Computed values

When cubic Br1 Na1 O3 (space group P2₁3) is calculated with HSE06 hybrid DFT (remark: of the electrons alone, at long wavelengths), the refractive index (RI) is 1.57 and the Δn is 0.000. As measured, it has a refractive index of 1.617 (cubic, single crystal, at 579 nm).

When Fe2(SeO3)3 (space group P63/m) is calculated with HSEsol, the Fe spin moment is 3.96 Bohr magnetons.

When NiO (space group Fm-3m) is calculated with HSE06 hybrid DFT, the computed direct band gap is 5.00 eV. As measured, NiO (R-3m) has a band gap of 3.5 eV (4 K, optical reflectivity).

We ran vdW-DF-cx on epsilon-TeI₄ and found that its unit-cell parameter a is 16.734 Å and its c is 11.640 Å. When TeI4 (I41/amd) is measured, a = 16.12, c = 11.2 Å (tetragonal, X-ray diffraction).

When Ba₂GdNbO₆ double perovskite (space group I4/m) is calculated with r2SCAN+rVV10, the Gd spin moment is 6.83 Bohr magnetons.

We ran vdW-DF-cx on monoclinic Eu2 O6 S1 (space group C2/c) and found that its unit-cell parameter a is 13.599 Å, its b is 4.211 Å, its c is 8.160 Å and its crystallographic angle β is 107.83 deg.

We ran vdW-DF2 on fcc Ca and found that its elastic stiffness constant C33 is 21.8 GPa, its elastic stiffness constant C44 is 9.4 GPa and its elastic stiffness constant C66 is 9.4 GPa. When Ca (Fm-3m) is measured, the C44 is 14 GPa (single crystal).

When orthoferrite SmFeO3 (space group Pnma) is calculated with r2SCANh (remark: 4f levels left out), the computed energy band gap is 3.06 eV. When it is measured, the optical gap is 2.06 eV.